AcInSi(112) (I4_1md); r2SCAN meta-GGA; specific surface energy 0.69 J/m^2
LaCoCu (P-6m2); DFT (PBE); volume per atom 20.1 Å³ per atom
SrTaAsO6 (P312); DFT (PBE); formation energy from the elements -2.33 eV/atom
MoIrPd (P2/m); r2SCAN meta-GGA; formation energy from the elements -0.20 eV/atom
RhCu2Be2 (P4/mmm); r2SCAN meta-GGA; volume per atom 10.5 Å³ per atom
BaSiN2 (Cmce); r2SCAN+rVV10; volume per atom 15.1 Å³ per atom; vs measured: volume = 15.09 Å³/atom (150 K, diffraction)
CaCuSi (P63/mmc), (0001) surface; r2SCAN meta-GGA; WF 1.85 eV
threefold vacancy beside Mg in polar HfO2 at Δμ(O) = −3.9 eV; VASP (PBEsol, Makov-Payne) (remark: Fermi level 2 eV below the conduction edge); defect formation energy 2.00 eV
D019 LaAl3; r2SCAN meta-GGA; magnetization M 0.00 Bohr magnetons per atom
CaZnOSe (P63mc), ion: Se, by: vacancy, directions: 1; a learned potential (on structures that it relaxed and DFT didn't); Se vacancy migration barrier along the lowest-energy path (machine-learning potential) 1.40 eV
TiN: the TiN(001) surface with 1 Cl and 2 H added, and 1 N removed, structure 22668a; our DFT code (PBEsol); net change in energy since the start -2.96 eV
AlHF2 (P-1); r2SCAN meta-GGA; formation energy from the elements -2.57 eV/atom
SiC: 4H-SiC with 1 Al and 2 C added, and 2 Si removed, in charge state −1, structure e77e00; our DFT code (PBEsol); net change in energy since the start -4.39 eV
YBi3O4Cl4 (Pmm2); r2SCAN+D4; formation energy from the elements -1.99 eV/atom
Co2Ni3IrP3 (Amm2); DFT-LDA; formation energy from the elements -0.64 eV/atom
LiMgTa4O12 (I41md), (101) surface; r2SCAN meta-GGA; specific surface energy 1.01 J/m^2
BiICl2 (P2_1/m); HSE06 hybrid DFT; calculated smallest direct band-gap energy E_g,dir 2.58 eV
LiRhBi (Pnma); r2SCAN+rVV10; density 9.08 g cm⁻³; decomposition energy (negative if stable) 88 meV/atom; cohesive energy 3.64 eV/atom; density of states at the Fermi level 0.52 per eV per atom
Ca2Y6S7 (Fm-3m); r2SCAN+rVV10; volume per atom 22.4 Å³ per atom
Zr2SiP3 (P-4m2), (001) surface; learned potential, on a structure that it relaxed and DFT didn't; H adsorption energy from a machine-learned potential (structure relaxed with the same potential) -0.79 eV; E_ads(OH) from MLIP relaxation -0.37 eV; adsorption energy difference E_ads(H) − E_ads(OH) from MLIP relaxations -0.42 eV
BaPt (Pm-3m), (110) surface; DFT (PBE); WF 2.95 eV
ZrGaSn (Cmmm); r2SCAN meta-GGA; magnetization M 0.00 Bohr magnetons per atom
beryllium-doped GaSb with a dopant concentration of 10^20.3 cm⁻³, grown at 600 °C and anion share 0.5; our DFT code (r2SCAN); log₁₀ of the hole density in cm⁻³ 20.30; acceptor level above the valence band maximum 0.00997 eV; decimal logarithm of the solubility in atoms per cubic centimetre 20.30; chemical-potential supersaturation 0.000531 eV
Na2ZnO2 (Pbcn), element: Na, temperature: 600, vacancies: 2; PET-MAD, by classical dynamics (remark: perhaps an upper limit); log₁₀ of the sodium self-diffusion coefficient (or its upper limit) from molecular dynamics with a universal machine-learning potential at 600 K with 2% of Na sites vacant -5.64 cm²/s